{"compound": "VSeTe", "system": "2D form", "method": "LDA", "remark": "doubtful", "electronic DOS in a window of about ±0.2 eV centered on the Fermi energy [states/eV per atom]": 0.674, "spin polarization around the Fermi energy [%]": -1.15}
{"compound": "ordered Ta₀.₅Nb₀.₅Ru", "space_group": "P4/mmm", "method": "r²SCAN", "electronic DOS in a window of about ±0.2 eV centered on the Fermi energy [states/eV per atom]": 0.812, "average electron speed at the Fermi level [10⁵ m/s]": 4.187}
{"compound": "HfMoN₂", "space_group": "P-3m1", "system": "(11-20)-plane biaxial strain: -2%", "method": "PBE", "electronic DOS in a window of about ±0.2 eV centered on the Fermi energy [states/eV per atom]": 0.303, "strain energy Es [meV atom⁻¹]": 18.14, "average in-plane stress (tensile positive) [GPa]": -13.32}
{"compound": "PtHgSeTe", "space_group": "P4/mmm", "system": "on the lattice of PtPbSeTe", "method": "SCAN", "electronic DOS in a window of about ±0.2 eV centered on the Fermi energy [states/eV per atom]": 0.546, "average electron speed at the Fermi level [10⁵ m/s]": 8.505}
{"compound": "Fe₂CoAu", "space_group": "P4/mmm", "system": "(110) biaxial strain, ε∥ = -4.5%, ε⊥ = 0", "method": "PBE", "electronic DOS in a window of about ±0.2 eV centered on the Fermi energy [states/eV per atom]": 0.854, "average electron speed at the Fermi level [10⁵ m/s]": 2.995, "spin polarization around the Fermi energy [%]": -62.21, "maximum spin magnetic moment on a single atom [μ_B]": 2.582, "strain energy Es [meV atom⁻¹]": 77.44, "average in-plane stress (tensile positive) [GPa]": -23.23}
{"compound": "Al2AsN", "space_group": "Cm", "system": "+1% biaxial strain in the (010) plane, other dimensions held", "method": "PBEsol", "electronic DOS in a window of about ±0.2 eV centered on the Fermi energy [states/eV per atom]": 0.049, "strain energy Es [meV atom⁻¹]": 2.068, "average in-plane stress (tensile positive) [GPa]": 2.116}
{"compound": "niobium (Nb)", "system": "under an applied pressure of 6 GPa", "observed": "Nb (Im-3m) at ambient pressure: plasma energy = 7.91 eV (from infrared Drude fit, optical), product of resistivity and mean free path = 3.7 10⁻¹⁶ Ω m² (the empirical constant of Goodman and Kuhn)", "method": "PW91", "electronic DOS in a window of about ±0.2 eV centered on the Fermi energy [states/eV per atom]": 1.454, "average electron speed at the Fermi level [10⁵ m/s]": 5.815, "intraband plasma frequency ωp (isotropic average) [eV]": 9.700, "ρ × λ (directional average) [10⁻¹⁶ Ω m²]": 3.733}
{"compound": "Ge5SiC2", "space_group": "R3m", "system": "-2% biaxial strain in the (0001) plane", "method": "GFN1-xTB (tight binding)", "electronic DOS in a window of about ±0.2 eV centered on the Fermi energy [states/eV per atom]": 0.098, "strain energy Es [meV atom⁻¹]": 7.985, "average in-plane stress (tensile positive) [GPa]": -3.412}
{"compound": "Cu2SSe", "space_group": "P3m1", "method": "PBEsol", "electronic DOS in a window of about ±0.2 eV centered on the Fermi energy [states/eV per atom]": 0.800}
{"compound": "Ti₂HfCN₂", "space_group": "Imm2", "system": "+1% [100] uniaxial strain", "method": "PBEsol", "electronic DOS in a window of about ±0.2 eV centered on the Fermi energy [states/eV per atom]": 0.362, "strain energy Es [meV atom⁻¹]": 1.380, "axial stress under uniaxial loading (tensile positive) [GPa]": 4.326}
{"compound": "Co₃PtSi₄", "space_group": "R3", "system": "+1% [0001] uniaxial strain", "method": "LAK", "electronic DOS in a window of about ±0.2 eV centered on the Fermi energy [states/eV per atom]": 0.432}
{"compound": "AlBNP", "space_group": "P3m1", "system": "cell parameters taken from GaBNP", "method": "optB88-vdW", "electronic DOS in a window of about ±0.2 eV centered on the Fermi energy [states/eV per atom]": 0.137}
{"compound": "MnRuAs", "space_group": "P-62m", "system": "+1.5% biaxial strain in the (0001) plane", "method": "PBEsol", "electronic DOS in a window of about ±0.2 eV centered on the Fermi energy [states/eV per atom]": 0.514, "spin polarization around the Fermi energy [%]": -51.75, "maximum spin magnetic moment on a single atom [μ_B]": 3.464, "strain energy Es [meV atom⁻¹]": 5.324, "average in-plane stress (tensile positive) [GPa]": 3.797}
{"compound": "Ni₃Cu₃Sn₂", "space_group": "Pm", "method": "LDA", "electronic DOS in a window of about ±0.2 eV centered on the Fermi energy [states/eV per atom]": 0.455}
{"compound": "RuCrCN", "space_group": "P6₃mc", "method": "LAK", "electronic DOS in a window of about ±0.2 eV centered on the Fermi energy [states/eV per atom]": 0.678}
{"compound": "RhAgCuIn", "space_group": "Pmmm", "method": "AM05", "electronic DOS in a window of about ±0.2 eV centered on the Fermi energy [states/eV per atom]": 0.233, "average electron speed at the Fermi level [10⁵ m/s]": 6.918}